DFT results

Formula, Space group, Theory, Result, experimental value
α-trizinc diphosphide, -, AM05, longitudinal sound speed 5.10 km/s; transverse sound velocity 2.74 km/s; characteristic Debye temperature Θ 346 K, "longitudinal speed of sound = 5181 m/s (polycrystal, ultrasonic), transverse speed of sound = 2501 m/s (polycrystal, ultrasonic), Debye temperature = 369 K (tetragonal, 160 K)"
aluminium oxide hydroxide, #31, LDA, aggregate shear modulus 162 GPa; Young's modulus (isotropic average) 381 GPa; isotropic Poisson's ratio 0.178; elastic constant C11 438 GPa; elastic constant C12 87.0 GPa; elastic constant C13 96.6 GPa, "shear modulus = 145.2 GPa (single crystal, Brillouin scattering)"